Computed values

Within DFT-PBEsol, CdMgTe2 in P3m1 is found to have a cell volume per atom of 33.8 Å3/atom.

CdZnO$_{2}$ in C222, orthorhombic was studied in SevenNet-0 (machine-learned potential), where its cell volume per atom equals 14.6 Å3/atom.

In experiments on WSi2 (I4/mmm), the volume is 13.48 Å³/atom (diffraction). tetragonal WSi2 in I4/mmm was studied in CHGNet 0.3.0 (machine-learned potential), where its cell volume per atom equals 13.6 Å3/atom.

Within MACE-MPA-0 (machine-learned potential), SnSiO$_{4}$ in I-4, tetragonal is found to have a cell volume per atom of 18.6 Å3/atom.

ZrTi$_{3}$O$_{8}$ in Immm, orthorhombic was studied in MACE-MPA-0 (machine-learned potential), where its cell volume per atom equals 11.3 Å3/atom.

MgAlB$_{4}$ in Immm, orthorhombic was studied in DFT-r2SCAN, where its cell volume per atom equals 8.9 Å3/atom.

Hf2SnPbSi4O16 in Imm2 was studied in SevenNet-l3i5 (machine-learned potential), where its cell volume per atom equals 10.4 Å3/atom.

ZnSnTe$_{2}$ in P4/mmm, tetragonal was studied in PET-MAD-S 1.6 (machine-learned potential), where its cell volume per atom equals 27.9 Å3/atom.